HSE06+D3 run on SiHBr3 in P63, #173, at 8 GPa finished: wavenumber of the lowest-lying optical phonon at the Brillouin zone centre (negative if imaginary) = 72.61 1/cm
DFT-HSE06 run on CoRuTa in P63/mmc, #194 (remark: doubtful: the average over energy may be far from the value at the Fermi level itself, and can even change the other way) finished: density of states within about 0.2 eV of the Fermi energy = 0.299 states/eV per atom
PET-OMat-S (machine-learned potential) run on GaFe5Ge2 in I4/mmm, #139 finished: second-order elastic constant C44 = 101.0 GPa, Poisson's ratio (Hill) = 0.297, longitudinal sound velocity vl (polycrystalline) = 5.467 km s⁻¹, transverse elastic wave velocity in the polycrystal = 2.936 km s⁻¹, Debye temperature ΘD from the average sound velocity = 430.4 K
r2SCAN+D3(BJ) run on SnSe2 in R-3m finished: theoretical energy gap = 0.57 eV; vs measured: SnSe2 (P-3m1): band gap = 1.2 eV (300 K, optical absorption)
DFT-PBEsol run on BaZn2Bi2 in P-3m1 finished: density of states within about 0.2 eV of the Fermi energy = 0.088 states/eV per atom
DFT-HSE06 run on TiB in Pnma, +4.5% uniaxial strain along [100] finished: density of states within about 0.2 eV of the Fermi energy = 0.343 states/eV per atom, total energy per atom referenced to zero strain = 27.22 meV atom⁻¹, stress along the uniaxial loading direction (positive for tension) = 17.98 GPa
DFT-PBEsol run on BiOF in R-3m finished: theoretical energy gap = 2.92 eV; vs measured: BiOF (P4/nmm): band gap = 3.64 eV (optical gap)
DFT-r2SCAN run on InSb in Cmcm, #63, at 1 GPa finished: unit cell dimension a = 6.047 Å, cell length b = 6.139 Å, cell parameter along the c axis = 18.15 Å, mass density = 6.997 g/cm³, mean nearest-neighbour distance = 2.959 Å, shortest Sb–X distance (X in the first shell) = 2.850 Å; vs measured: InSb (cubic, F-43m) at ambient pressure: density = 5.78 g/cm³
DFT-r2SCAN run on Ti2Si2MoC5 in P3m1, #156, P3m1 order with 0% unlike pairs finished: cell volume per atom = 12.0 Å3/atom
GW (G0W0 from HSE06) run on orpiment (As2S3), -3.6% uniaxial strain along [001] finished: theoretical direct band gap = 3.318 eV; vs measured: unstrained As2S3 (phase not stated): smallest direct gap = 2.9 eV (single crystal, 10 K, strong direct-transition edge, optical absorption)
SOGGA run on Sn8TeSe7 in Cm, #8 (remark: doubtful: it includes the strain energy of another functional's geometry) finished: formation energy per atom = -0.41 eV per atom
DFT-HSE06 run on Eu3MgPt4 in P4/mmm finished: net magnetization = 2.63 μB per atom
DFT-PBEsol run on CuAu-type PtNi, +1.2% biaxial strain in the (100) plane finished: cell parameter along the c axis = 3.619 Å, mass density = 16.18 g/cm³, mean nearest-neighbour distance = 2.622 Å, shortest Ni–X distance (X in the first shell) = 2.622 Å, longest Ni–neighbour distance in the first coordination sphere = 2.711 Å, out-of-plane strain ε⊥ for the (100) orientation = -0.943 %
DFT-PBEsol run on NiRh6Co in I4/mmm, #139, on the lattice of CoRh6Pt (remark: doubtful) finished: net magnetization = 0.21 μB per atom
DFT-PBEsol run on M-Nb2O5 in I4/mmm, +2% uniaxial strain along [110] finished: wavenumber of the lowest-lying optical phonon at the Brillouin zone centre (negative if imaginary) = 34.85 1/cm
DFT-HSE06 run on double perovskite Ba2YSbO6 in Fm-3m, +6.75% shear strain between [110] and [001] finished: average electron effective mass = 0.40 m₀
GFN1-xTB (tight binding) run on B3P2As in Pmm2 finished: harmonic mean of the directional hole effective masses = 0.222 m₀, polycrystalline shear modulus in the Voigt-Reuss-Hill approximation = 132.7 GPa, VRH-averaged elastic modulus E = 311.5 GPa, Poisson's ratio (Hill) = 0.174, Vickers hardness (empirical model) = 20.04 GPa
DFT-PBEsol run on Al7As3Sb4 in R3, #146 finished: cell volume per atom = 26.4 Å3/atom
DFT-PBEsol run on Bi2SeO6 in Ccce, #68 finished: median optical transition energy = 6.193 eV
r2SCAN0 run on Rb2AgCrI6 in P-3m1 finished: largest single-site spin moment (m_max) = 3.339 μB
MACE-MPA-0 (machine-learned potential) run on SnSb2O6 in C2/c, #15 finished: cell volume per atom = 13.6 Å3/atom
DFT-PBEsol run on C15 Ni2Y finished: cell volume per atom = 14.7 Å3/atom; vs measured: volume = 15.04 Å³/atom (diffraction)
HSE06+D3(BJ) run on C38H40Cl6N6O2S2 in P-1, #2, at 2 GPa (remark: doubtful) finished: average electron effective mass = 0.96 m₀
DFT-r2SCAN run on NiCo3Ti4 in Amm2, #38 finished: formation energy per atom = -0.31 eV per atom